Cd₃Se₂Te (Pmm2, No. 25) by DFT-PBEsol => cell volume per atom 30.0 Å³ per atom
BaLaZn₂Si₂ (P3̄m1, No. 164), -1% biaxial strain parallel to (0001) by DFT-r2SCAN => cell volume per atom 24.3 Å³ per atom
KRhTe₂ (R3̄m, No. 166) by PET-OMat-S (machine-learned potential) (remark: without LO-TO splitting) => top zone-centre optical mode 191 cm⁻¹
CaAl₃ (Fm3̄m, No. 225) by DFT-HSE06 => calculated band gap Eg 0.00 eV
Ti₂NbPd (Fm3̄m, No. 225) by r2SCAN+SOC => cell volume per atom 16.0 Å³ per atom
Na₂MgCl₄ (Cmmm, No. 65) by DFT-r2SCAN => εs 4.9
Y₃PdLiAg (I4/mmm, No. 139) by DFT (LDA) (remark: doubtful: it includes the strain energy of another functional's geometry) => E_form -0.37 eV per atom
Be₂Sn₂P₃As (C2, No. 5), +1.2% biaxial strain parallel to (001) by DFT-HSE06 => calculated band gap Eg 1.45 eV
Li₃Cl₂At (Imm2, No. 44), (001) in-plane biaxial strain of +2.4%, no out-of-plane cell relaxation by r2SCAN+D3(BJ) => average high-frequency dielectric constant 2.838, static refractive index n(0) averaged over directions 1.685
YInGa (P3m1) by DFT-r2SCAN (remark: doubtful: it relaxed to a cell whose proportions differ from the given one's by over 8%) => cell volume per atom 23.5 Å³ per atom
fluorite-type ErH₂, -1% biaxial strain parallel to (110) by LDA+U => cell volume per atom 10.7 Å³ per atom; vs expt.: unstrained ErH2 (Fm-3m): volume = 11.20 Å³/atom (diffraction)
AuRhS₂ (R3̄m, No. 166) by MACE-MPA-0 (machine-learned potential) => elastic modulus C44 13.81 GPa, ν (Hill average) 0.356, longitudinal acoustic velocity (polycrystalline average) 3.861 km/s, polycrystalline transverse sound velocity 1.827 km/s, Debye temperature derived from elastic moduli 226.7 K
ordered PbSi₀.₂₅Ge₀.₇₅ (R3m, No. 160) by DFT-PBEsol (remark: without LO-TO splitting) => top zone-centre optical mode 379 cm⁻¹
Hf₂AlSi₂ (Immm, No. 71) by PET-MAD-S 1.6 (machine-learned potential) => K0 135 GPa
Zr₆Al₂GaC₃ (C2/m, No. 12), -1% biaxial strain parallel to (001) by DFT-PBEsol => softest optical mode frequency at q = 0 (negative if unstable) 92.88 cm⁻¹
Sc₂AlN₃ (Pmmm, No. 47) by DFT-r2SCAN (remark: without LO-TO splitting) => top zone-centre optical mode 753 cm⁻¹
HfNb3C2N2 (P3m1) by MACE-MPA-0 (machine-learned potential) => cell volume per atom 11.6 Å³ per atom
ordered MoS₁.₂Se₀.₈ (Cm, No. 8) by GFN1-xTB (tight binding) (remark: doubtful: it relaxed to a cell whose proportions differ from the given one's by over 8%) => orientationally averaged effective hole mass (harmonic average) 1.171 mₑ
InNbO₄ (Cmmm, No. 65) by QSGW => calculated smallest direct gap 4.644 eV
BePb₃S₂Te₂ (R3m, No. 160) by PET-OMat-S (machine-learned potential) => E_form -0.33 eV per atom
ordered Zr₂Si₀.₅Sn₀.₅ (I422, No. 97) by PET-OMat-S (machine-learned potential) => E_form -0.57 eV per atom
Ca4CdAs (P4/mmm) by DFT-HSE06 => density of electronic states g(E) within roughly 0.2 eV on either side of the Fermi level 0.324 states/eV per atom
GaAlAsSb (Pmm2, No. 25), -1% biaxial strain parallel to (001) by DFT-PBEsol => softest optical mode frequency at q = 0 (negative if unstable) 61.58 cm⁻¹, mean κ_lat (T = 300 K) 29.81 W/(m K), mean κ_lat of the monoisotopic crystal at T = 300 K 30.28 W/(m K)
MoSn2S6 (R-3) by rVV10 (remark: without LO-TO splitting) => top zone-centre optical mode 329 cm⁻¹